| formula | space group | system | measured | method | remark | result |
|---|---|---|---|---|---|---|
| CoSb2O6 | P-31m | - | CoSb2O6 (P42/mnm): volume = 11.14 Å³/atom (diffraction) | r2SCAN+U | - | volume 11.6 Å³ per atom |
| Ta2Ni3Si | P63/mmc | no spin | - | r²SCAN | - | volume 12.7 Å³ per atom |
| ordered Cd0.5Zn0.5S | #26 | - | - | r2SCANh | - | volume 22.3 Å³ per atom |
| Tm4Pt7Al6 | Im-3m | - | - | PBE | 4f moments left out | net moment 0.00 μB per atom |
| Ba1 Mg1 Pt1 | #62 | - | - | r²SCAN | - | volume 26.8 Å³ per atom |
| RbMnFeS3 | C2/m | - | - | r2SCAN+rVV10 | - | volume 23.9 Å³ per atom |
| Ag1 Bi1 P2 Se6 | #163 | - | Ag1 Bi1 P2 Se6 (R-3): volume = 25.30 Å³/atom (293 K, diffraction) | r2SCAN+rVV10 | - | volume 26.0 Å³ per atom |
| Al1 Li1 S4 Si1 | #82 | - | - | G₀W₀@r2SCAN | - | least direct gap by G0W0 from r2SCAN 5.47 eV; excess of the least direct gap over the band gap by G0W0 from r2SCAN 0.15 eV |